Compound & Space group & Case & lab value & Method & Remark & Result \\
\hline
Cu2ZnPbTe4 & I-42m & - & - & PBEsol & - & elastic constant C33 65.52 GPa; elastic constant C44 23.62 GPa; Poisson's ratio (Hill average) 0.344; longitudinal speed of sound in a polycrystal 3.351 km/s; transverse speed of sound in a polycrystal 1.635 km/s; elastic Debye temperature 178.6 K \\
KSr2O6I & R-3 & -1.5% biaxial strain in the (11-20) plane & - & PBEsol & - & lowest optical phonon at the zone centre (negative if imaginary) 88.37 cm⁻¹; mean electronic relative permittivity 3.354; long-wavelength refractive index (mean over directions) 1.831 \\
tetragonal K2InF5 & #123 & - & - & r2SCAN+D3(BJ)-ATM & - & electron effective mass 0.64 electron masses \\
trigonal MnCdZnO3 & #164 & - & - & HSE06 & not the ground state & formation energy -1.41 eV per atom \\
rhombohedral Cu3TaS3Te & #160 & - & - & HSE06 & - & theoretical smallest direct gap 3.113 eV \\
Rb2Li2MgZnSe4 & C222 & - & - & r2SCAN+D3(BJ)-ATM & - & highest zone-centre vibration of the computed cell 431.5 cm⁻¹; energy of mixing from RbLiZnSe2 and RbLiMgSe2 in the I-4m2 structure 3.379 meV/atom \\
Zr2Ru3GeSi3 & Amm2 & - & - & MACE-MPA-0 (machine-learned potential) & - & bulk modulus 182 GPa \\
YTi2Al6 & P6/mmm & - & - & MS-B86bl & - & density of states within about 0.2 eV of the Fermi level 0.516 states/eV per atom \\
trigonal Te & #152 & +0.5% uniaxial strain along [0001] & unstrained Te (hexagonal, P3121): band gap = 0.32 eV (electrical conductivity) & QSGW & - & theoretical smallest direct gap 1.165 eV \\
VRu3 & P63/mmc & - & - & HSE06 & - & density of states within about 0.2 eV of the Fermi level 1.068 states/eV per atom \\
Au3In4 & R-3m & - & - & rSCAN & doubtful: it includes the strain energy of another functional's geometry & formation energy -0.19 eV per atom \\
BaAg2Br8 & I422 & +2% uniaxial strain along [110] & - & r2SCAN & doubtful: it relaxed to a cell whose proportions differ from the given one's by over 8% & volume 34.1 Å³ per atom \\
trigonal HgCd5S3Se3 & #156 & - & - & DD-RSH-CAM & - & theoretical band gap 1.59 eV \\
orthorhombic ordered W0.25Mo0.75Te2 & #44 & - & - & evGW@r2SCAN & - & theoretical smallest direct gap 1.381 eV \\
cubic NbO & #221 & - & volume = 12.44 Å³/atom (diffraction) & SevenNet-0 (machine-learned potential) & - & volume 12.9 Å³ per atom \\
hexagonal Ta4V3 & #191 & - & - & PET-OMAD-S (machine-learned potential) & - & elastic constant C44 51.92 GPa; Poisson's ratio (Hill average) 0.361; longitudinal speed of sound in a polycrystal 4.369 km/s; transverse speed of sound in a polycrystal 2.040 km/s; elastic Debye temperature 272.5 K \\
Co5Pt & Cmmm & - & - & HSE06 & doubtful: the run may have ended in a false, metastable or unconverged electronic or spin state & lowest optical phonon at the zone centre (negative if imaginary) -404.8 cm⁻¹ \\
Ga2AlPAs2 & I-4m2 & at 1 GPa & - & r2SCAN & - & change in volume -1.228 % \\
AlInTe2 & I222 & - & - & PET-OMat-S (machine-learned potential) & doubtful: the cell and its end members may not have kept one structure & energy of mixing from InTe and AlTe in the I4/mcm structure 10.80 meV/atom \\
Cd4SSe2Te & P-4m2 & - & - & PET-OMAD-S (machine-learned potential) & - & lowest optical phonon at the zone centre (negative if imaginary) 31.97 cm⁻¹ \\
tetragonal Sr3AsClBr2 & #123 & - & - & PBEsol & - & elastic Debye temperature 239.9 K \\
Mg3HgO4 & P-6m2 & - & - & r2SCAN & - & volume 13.0 Å³ per atom \\
tetragonal ZnZr3Ti2 & #123 & - & - & PET-OMat-S (machine-learned potential) & - & lowest optical phonon at the zone centre (negative if imaginary) 78.91 cm⁻¹ \\
hexagonal AgAuAl2O4 & #187 & - & - & PET-OMat-S (machine-learned potential) & - & bulk modulus 162 GPa \\